Benchmark for UIr3 (Pm-3m)

### Resistivity at 300 K
| source | value | notes |
|---|---|---|
| r2SCAN | 30.06 μΩ cm | calculated |
| lab | 34 μΩ cm | polycrystal, rho(300 K) minus residual resistivity |

### Band gap
| source | value | notes |
|---|---|---|
| r2SCAN | 0.00 eV | calculated |
| HSEsol | 0.00 eV | calculated |
| HSE06 | 0.00 eV | calculated |
| TM | 0.00 eV | calculated |
| LDA | 0.00 eV | calculated |
| PBEsol | 0.00 eV | calculated |
| r2SCAN+SOC | 0.00 eV | calculated |
| rSCAN | 0.00 eV | calculated |
| LDA+SOC | 0.00 eV | calculated |
| HISS | 0.00 eV | calculated |
| PBE | 0.00 eV | calculated |
| MVS | 0.00 eV | calculated |
| lab | 0 eV | AuCu3 type, a metal, no gap |